Simulation summary

RuCo5 [C2/m], -1% biaxial strain in the (100) plane
functional: PBEsol
cell volume per atom: 10.8 Å³ per atom

HfTaSe4 [P2/m]
functional: PBE+D3(BJ)
lattice parameter a: 6.092 Å
b: 3.563 Å
c-axis lattice parameter: 6.195 Å
mass density: 8.340 g/cc
mean nearest-neighbour (NN) spacing: 2.613 Å
β (conventional cell): 90.11 °

Al2YScO6 [P3m1]
functional: MACE-MPA-0 (machine-learned potential)
formation energy: -3.03 eV per atom

GeTe, free-standing 2D crystal
functional: LDA
remark: doubtful
electron band mass: 0.11 m0

cubic BaTiO3 [Pm-3m, #221], [110] axis strained uniaxially by -0.8%
functional: SevenNet-l3i5 (machine-learned potential)
strain energy: 0.671 meV/atom
uniaxial stress (tension positive): -2.057 GPa

Sn2Si4C5Ge [Pm, #6], uniaxial [100] strain of +1%, laterally clamped
functional: PBE
mean nearest-neighbour (NN) spacing: 1.980 Å
minimum distance from C to its nearest neighbors: 1.885 Å
largest C–ligand distance in the first coordination shell: 2.239 Å

Cs2Hg2Sb2SeS5 [Cm, #8]
functional: LDA
lattice parameter a: 14.99 Å
b: 4.085 Å
c-axis lattice parameter: 10.96 Å
mass density: 5.688 g/cc
mean nearest-neighbour (NN) spacing: 2.662 Å
β (conventional cell): 90.36 °

ZrSiO4 [Cmmm, #65]
functional: SevenNet-l3i5 (machine-learned potential)
cell volume per atom: 10.7 Å³ per atom
expt.: ZrSiO4 (I41/amd): volume = 10.97 Å³/atom (diffraction)

cubic ScN, +3% (111) biaxial strain
functional: LDA
remark: without LO-TO splitting
highest Γ-point phonon frequency: 280 cm^-1
expt.: ScN (Fm-3m): highest zone-centre phonon = 340.7 cm⁻¹ (film, spectroscopic ellipsometry)

tetragonal SiS2
functional: PBE
cell volume per atom: 23.0 Å³ per atom
expt.: volume = 21.34 Å³/atom (diffraction)

Ga4AsSb3 [Amm2, #38]
functional: PBE+D3(BJ)
formation energy: -0.15 eV per atom

HfZr2TiO8 [I-42m]
functional: PBEsol
remark: without LO-TO splitting
highest Γ-point phonon frequency: 733 cm^-1

h-BN [P63/mmc, #194], -3% (0001) biaxial strain
functional: rev-vdW-DF2
remark: doubtful
hole effective mass (harmonic mean over directions): 0.893 m0

Sr2NbZrO6 [P4/mmm, #123], pressurized to 10 GPa
functional: PBEsol
volume change: -5.004 %

SnSb [P4/mmm, #123], [110] axis strained uniaxially by +0.75%
functional: PBE+D3(BJ)
N(E) within ~0.2 eV of EF: 0.539 states/eV per atom
strain energy: 0.064 meV/atom
uniaxial stress (tension positive): 0.100 GPa

PtSn4 [Ccce, #68]
functional: r2SCAN
cell volume per atom: 23.8 Å³ per atom
expt.: volume = 23.39 Å³/atom (diffraction)

Ga4PAs2Sb [Pm, #6], -1.5% equibiaxial strain in (100), other strain components zero
functional: PBEsol
strain energy: 6.076 meV/atom
direction-averaged in-plane stress σip (positive for tension): -2.688 GPa

TlRbH2 [P4/mmm, #123], using the CsRbH2 cell parameters
functional: vdW-DF-C09
elastic constant C11: 36.54 GPa
elastic constant C12: -4.00 GPa
elastic constant C13: -5.67 GPa
elastic constant C33: 42.82 GPa
elastic constant C44: -1.73 GPa

Mo3Ir [Pmm2, #25]
functional: PBE
calculated energy band gap: 0.00 eV
expt.: Mo3Ir (Pm-3n): band gap = 0 eV (a metal, no gap)

B5P3As2 [R3m, #160]
functional: PBEsol
hole effective mass (harmonic mean over directions): 0.276 m0

CoNi2Cu [Cmmm, #65]
functional: MACE-MPA-0 (machine-learned potential)
remark: without LO-TO splitting
highest Γ-point phonon frequency: 276 cm^-1

Ru4Co3Ni [P4/mmm, #123]
functional: MACE-MPA-0 (machine-learned potential)
elastic constant C11: 200.3 GPa
elastic constant C12: 300.3 GPa
elastic constant C13: 248.9 GPa
elastic constant C33: 308.9 GPa
elastic constant C44: 168.8 GPa

L12 Cu3Al
functional: EAM (force field)
cell volume per atom: 12.0 Å³ per atom

cubic PbTiO3 [Pm-3m], at 12 GPa
functional: GLLB-SC
electron band mass: 0.82 m0

YGaAlN3 [Cm, #8], uniaxial [100] strain of +3%, laterally clamped
functional: mBJ
remark: doubtful
hole effective mass (harmonic mean over directions): 1.415 m0

YSc2AlN4 [Cm, #8], -0.75% (100) biaxial strain
functional: PBEsol
remark: doubtful: the gap is so narrow that the bands may be inverted
electron band mass: 0.24 m0

MoRh [P4/mmm, #123]
functional: RPBE
N(E) within ~0.2 eV of EF: 0.557 states/eV per atom
⟨vF⟩: 6.848 10⁵ m/s

bct Sn [I4/mmm, #139]
functional: r2SCAN
N(E) within ~0.2 eV of EF: 0.523 states/eV per atom
⟨vF⟩: 15.56 10⁵ m/s

Hg4S2SeTe [P3m1], -3% biaxial strain in the (11-20) plane
functional: PBE
cell volume per atom: 29.6 Å³ per atom

Sc2NiSe4 [Fd-3m]
functional: PET-OMat-S (machine-learned potential)
remark: not the ground state; without LO-TO splitting
highest Γ-point phonon frequency: 273 cm^-1

HfWN2 [P-6m2]
functional: LDA
cell volume per atom: 10.5 Å³ per atom

ZrS3 [P21/m, #11], -1% (001) biaxial strain
functional: GFN1-xTB (tight binding)
remark: doubtful: it relaxed to a cell whose proportions differ from the given one's by over 8%
min. optical phonon freq. at Γ (imag. as negative): 78.27 cm^-1